formula & symmetry & case & theory & remark & result & experiment \\
\hline
alpha-quartz SiO2 & P3221 & - & PBEsol+D3 & doubtful: it includes the strain energy of another functional's geometry & total-energy difference E − E_C2/c -14.98 meV/atom & - \\
monoclinic C1 Ge1 Si2 & Cm & +3% uniaxial strain parallel to [100] & r2SCAN meta-GGA & - & cell volume per atom 14.9 Å³/atom & - \\
cubic C3 Ge5 & P-43m & constrained to the Si5C3 lattice & DFT (PBE) & doubtful; without LO-TO splitting & top zone-centre optical mode 700 cm-1 & - \\
hexagonal As1 I1 Nb1 & P-6m2 & constrained to the NbPI lattice & PW91 & - & mean density of states in a window of roughly ±0.2 eV centred on EF 1.218 states/eV per atom & - \\
rhombohedral K1 S2 Sb1 & R-3m & - & PET-MAD-S 1.6+D3(BJ) (machine-learned potential) & without LO-TO splitting & top zone-centre optical mode 248 cm-1 & - \\
monoclinic F3 Ga4 P3 & C2 & - & PET-MAD-S 1.6 (machine-learned potential) & - & VRH shear modulus G 28.51 GPa; Hill-averaged Young's modulus 73.08 GPa; νH 0.281; longitudinal wave velocity of the polycrystalline aggregate 4.726 km s⁻¹; speed of sound (shear waves, polycrystal) 2.606 km s⁻¹; elastic Debye temperature θD 336.5 K & - \\
orthorhombic O4 V1 W1 & Cmmm & -1% uniaxial strain parallel to [010] & PET-OMat-S (machine-learned potential) & doubtful: it relaxed to a cell whose proportions differ from the given one's by over 8% & cell volume per atom 11.4 Å³/atom & - \\
orthorhombic Ga2 P1 Sb1 & Pmm2 & - & DFT (PBEsol) & - & ΔHf -0.20 eV atom⁻¹ & - \\
Cd1 Cl4 Zn1 & - & 2D sheet & HSE06 hybrid DFT & - & calculated smallest valence-to-conduction band gap at the same k-point 5.720 eV & - \\
orthorhombic Al2 Cd1 Ga2 Mg1 O8 & Imm2 & +2% uniaxial strain parallel to [100] & MS2 & - & effective mass of electrons 0.28 m_0 & - \\
hexagonal Au1 Ni1 O2 & P63/mmc & +1.5% uniaxial strain parallel to [1-100] & DFT (PBEsol) & - & magnetization M 0.20 Bohr magnetons per atom & - \\
rhombohedral Ag1 O3 Ta1 & R-3c & +0.75% uniaxial strain parallel to [0001] & DFT (PBEsol) & - & cell volume per atom 12.0 Å³/atom & unstrained Ag1 O3 Ta1 (R3c): volume 12.10 Å³/atom (diffraction) \\
In2GaPAs2 & Cm & +2% biaxial strain in the (001) plane & SevenNet-l3i5 (machine-learned potential) & - & wavenumber of the lowest-lying optical phonon at the Brillouin zone centre (negative if imaginary) 67.24 cm-1 & - \\
trigonal Cd1 Hg1 Se2 & P3m1 & +1.5% uniaxial strain parallel to [1-100] & PET-OMat-S (machine-learned potential) & - & cell volume per atom 30.5 Å³/atom & - \\
cubic Al3 Ga1 N4 & P-43m & - & PBE+D3(BJ) & - & cell volume per atom 10.7 Å³/atom & - \\
tetragonal Br1 Cl3 In4 & P4/mmm & - & DFT-LDA & doubtful: it includes the strain energy of another functional's geometry & ΔHf -0.83 eV atom⁻¹ & - \\